{"compound": "Al₃₁BN₃₂", "space_group": "P4̄3m, #215", "method": "HSE06", "calculated Eg [eV]": 4.52}
{"compound": "InGeSe₃", "space_group": "P3̄1m, #162", "method": "HSE06", "calculated Eg [eV]": 1.40}
{"compound": "PbMg₁₅Ge₈Si₈N₃₂", "space_group": "P1, #1", "method": "r2SCANh", "calculated Eg [eV]": 2.25}
{"compound": "zircon-type bismuth vanadate", "method": "r2SCAN+rVV10", "calculated Eg [eV]": 2.81}
{"compound": "Ba9Ca17SnO27", "space_group": "P3m1", "method": "r2SCAN0", "calculated Eg [eV]": 3.13}
{"compound": "AgZn₂InTe₄", "space_group": "I4̄2m, #121", "method": "HSE06", "calculated Eg [eV]": 1.53}
{"compound": "gamma-tantalum oxynitride", "method": "r2SCANh", "calculated Eg [eV]": 3.34, "lab value": "optical gap 2.15 eV (roughly, at an unstated temperature)"}
{"compound": "LuVO4", "space_group": "Cmcm", "method": "DD-RSH-CAM with spin-orbit coupling", "calculated Eg [eV]": 6.68, "lab value": "LuVO4 (I41/amd): band gap 3.79 eV (normal-incidence reflectance maximum)"}